Simulation summary

Calculations on Cu2InGaO4 [P-3m1] with r2SCAN meta-GGA (remark: without LO-TO splitting) yield a highest-frequency Γ mode without LO–TO splitting of 740 1/cm. Calculations on Ta3NbRu4 [I4/mmm] with DFT-LDA yield an average DOS within approximately ±0.2 eV of the Fermi level of 0.882 states/eV per atom. Calculations on YAlN2 [Cm] (on the lattice of InAlN2) with DFT (PBE) (remark: without LO-TO splitting) yield a highest-frequency Γ mode without LO–TO splitting of 680 1/cm. With r2SCAN meta-GGA, we obtain for ZnI2O6 [P21] (+1.5% biaxial strain in the (001) plane) a mean atomic volume of 15 Å3/atom. With r2SCAN meta-GGA, we obtain for rock-salt titanium monoxide a bulk modulus of 245 GPa. With DFT-LDA, we obtain for GaAlPSb [Pmm2] a lowest optical phonon frequency at Γ (imaginary shown as negative) of 72.90 1/cm. With r2SCAN meta-GGA, we obtain for Ba4Sb3 [I-43d] a mean atomic volume of 42 Å3/atom. With rigid-ion Morse (force field), we obtain for cubic BZO (at 3 GPa) a mean atomic volume of 15 Å3/atom. In experiments on BaZrO3 (Pm-3m) at ambient pressure, the volume is 14.73 Å³/atom (diffraction). Calculations on Mg3CrO5 [P4/nmm] with PBE+U yield a highest spin moment of any atom of 2.000 Bohr magnetons. Calculations on Ba2SrCr3O9 [P1] with r2SCAN meta-GGA yield a magnetic moment of 0.4 Bohr magnetons per atom. Calculations on ScAlP2 [P3m1] (on the lattice of GaAlP2) with DFT (PBEsol) yield a calculated minimum direct band gap of 1.618 eV. Calculations on Zr4Se5S3 [Cm] with r²SCAN+D3(BJ) yield a ΔEf of -1.5 eV per atom. With DFT (PBE), we obtain for wurtzite gallium(III) nitride [P63mc] (remark: without LO-TO splitting) a highest-frequency Γ mode without LO–TO splitting of 677 1/cm. As measured, it has a highest zone-centre phonon of 692 cm⁻¹ (300 K, inelastic x-ray scattering). With SevenNet-0 (machine-learned potential), we obtain for CaMgTi2O6 [Imm2] a lowest optical phonon frequency at Γ (imaginary shown as negative) of -159.5 1/cm. Calculations on tungsten [Im-3m] with r²SCAN+rVV10 yield an average DOS within approximately ±0.2 eV of the Fermi level of 0.386 states/eV per atom, an average electron speed at the Fermi level of 8.620 10⁵ m/s, a polycrystalline shear modulus in the Voigt-Reuss-Hill approximation of 162.5 GPa, a VRH-averaged elastic modulus E of 419.6 GPa, a single-crystal elastic constant C11 of 579.3 GPa and a single-crystal elastic constant C12 of 213.0 GPa. Experimentally, W (Im-3m) has a shear modulus of 151.4 GPa (single crystal), a Young's modulus of 411 GPa (isotropic), a C11 of 501 GPa (cubic, single crystal, 293 K) and a C12 of 204.37 GPa (cubic, single crystal, 297 K). With WC, we obtain for NiBi2 [P31m] an average DOS within approximately ±0.2 eV of the Fermi level of 0.430 states/eV per atom. Calculations on Bi7AsTe4 [P3m1] with GFN1-xTB (tight binding) yield a single-crystal elastic constant C11 of 91.37 GPa, a single-crystal elastic constant C12 of 59.85 GPa, a single-crystal elastic constant C13 of 78.53 GPa, a single-crystal elastic constant C33 of 118.2 GPa and a single-crystal elastic constant C44 of -17.19 GPa. Calculations on cobalt monosilicide [P63/mmc] with MACE-MPA-0 (machine-learned potential) yield a mean atomic volume of 12 Å3/atom. With PBE+D3(BJ), we obtain for a two-dimensional structure of GeSSe (remark: doubtful: the gap is so narrow that the bands may be crossed or inverted) a calculated bandgap energy of 0.1 eV. With r²SCAN+D3(BJ), we obtain for In3Ga5Se6S2 [P3m1] an effective mass of electrons of 0.15 m0. Calculations on Ga4AlAs5 [Cm] (-2% uniaxial strain along [010]) with GFN1-xTB (tight binding) yield a mean atomic volume of 23 Å3/atom. With DFT (PBE), we obtain for BAlAs2 [P-4m2] (remark: doubtful) a static relative permittivity of 13. With PET-OMat-S (machine-learned potential), we obtain for Ti3Ru2Al3 [Pmm2] a ΔEf of -0.5 eV per atom. Calculations on Si3CGe2 [I-4m2] with DFT-LDA yield a ΔEf of 0.3 eV per atom.